Simulation summary

When PbCo (Pm$\bar{3}$m, no. 221) is calculated with WC, the net magnetic moment μ is 0.46 μB/atom.
When Rb2K2Mn2O5 (P21/c) is calculated with PBE+U, the net magnetic moment μ is 0.73 μB/atom.
When Co3Pt (Pm-3m) (at 5 GPa) is calculated with DFT (PBEsol), the net magnetic moment μ is 1.37 μB/atom.
When VAlLiO$_{4}$ (Imma, no. 74) is calculated with PBE+U, the net magnetic moment μ is 0.00 μB/atom.
We ran DFT (PBEsol) on MnFe3Pt2Pd2 (Pmmm) and found that its net magnetic moment μ is 1.65 μB/atom.
When unstrained Fe0.5Ni0.5 (alloy, Fm-3m) is measured, the saturation moment per atom is 1.69 μB (experimental value quoted from Swartzendruber et al.). We ran DFT (PBEsol) on FeNi (P$\bar{6}$m2, no. 187) (ε_[1$\bar{1}$00] = -0.8%, uniaxial) and found that its net magnetic moment μ is 1.56 μB/atom.
We ran hybrid DFT (HSE06) on FeTeO$_{4}$ (Cmmm, no. 65) (remark: not the ground state) and found that its net magnetic moment μ is 0.70 μB/atom.
We ran DFT (PBEsol) on Fe2Se3O9 (P63/m) (-1.5% uniaxial strain along [0001]) (remark: not the ground state) and found that its net magnetic moment μ is 0.71 μB/atom.